Simulation summary

| compound | space group | system | method | remark | result | experiment |
|---|---|---|---|---|---|---|
| alpha-SnO | P4/nmm | +1.2% biaxial strain in the (001) plane | r2SCAN+D3(BJ) | - | strain component in the direction normal to (001) -0.793 % | - |
| Ag3Cu3Sn2 | #6 | - | MACE-MPA-0 (machine-learned potential) | - | bulk modulus 81 GPa | - |
| CaCdO2 | #123 | +2.4% (001) biaxial strain | LDA | - | strain energy 11.33 meV per atom; half-trace of the in-plane stress tensor (compression negative) 5.757 GPa | - |
| Ga2NAs | #156 | +1.2% (0001) biaxial strain | r²SCAN | - | strain energy 2.885 meV per atom; half-trace of the in-plane stress tensor (compression negative) 2.348 GPa | - |
| Hf2Si2SO7 | #8 | +5.4% shear, axes [100] and [010] | GGA-PBE | - | strain energy 5.454 meV per atom; shear stress 2.554 GPa | - |
| HgZnS2 | #156 | uniaxial strain ε = -3% along [11-20] | Stillinger-Weber (force field) | without LO-TO splitting | ω_max(Γ) 453 cm^-1 | - |
| tetrataenite (NiFe) | - | uniaxial strain ε = +1.5% along [100] | SevenNet-0 (machine-learned potential) | - | V/N 11 Å³/atom | unstrained NiFe (P4/mmm): volume = 11.49 Å³/atom (diffraction) |
| Ba4BiAs | #63 | - | GGA-PBE | - | unit-cell parameter a 7.374 angstrom; unit-cell edge length b 18.62 angstrom; c lattice constant 7.424 angstrom; crystallographic density Dx 5.430 g/cm³; mean nearest-neighbor separation 3.479 angstrom; minimum distance from Ba to its nearest neighbors 3.402 angstrom | - |
| HgZnTe2 | #115 | - | PET-OMat-S+D3(BJ) (machine-learned potential) | without LO-TO splitting | ω_max(Γ) 174 cm^-1 | - |
| TiNiSi4 | #166 | uniaxially strained by +1% along [11-20], zero transverse strain | r²SCAN | - | DOS within ~0.2 eV of EF 0.317 states/eV per atom | - |
| Cu6SbAsS8 | Pm | +2.4% biaxial strain in the (100) plane | PET-OMAD-S (machine-learned potential) | - | V/N 19 Å³/atom | - |
| Ni4As3Bi | #25 | uniaxial strain ε = -0.5% along [100] | MACE-MPA-0 (machine-learned potential) | - | V/N 16 Å³/atom | - |